First-principles data

Ba2SH2 (space group P-3m1), at 6 GPa; SevenNet-0 (machine-learned potential); cell volume per atom: 23 Å^3/atom
cubic CaO3Si perovskite (space group Pm-3m), +1% uniaxial strain parallel to [001]; rigid-ion Morse (force field); cell volume per atom: 10 Å^3/atom [expt.: unstrained CaO3Si (P-1): volume 12.18 Å³/atom (diffraction)]
lead hafnium tin oxide (Pb3Hf2SnO9) (space group P3m1); MACE-MPA-0 (machine-learned potential); cell volume per atom: 15 Å^3/atom
indium gallium aluminum phosphide (InGa2AlP4) (space group P-42m); r2SCAN-L; cell volume per atom: 22 Å^3/atom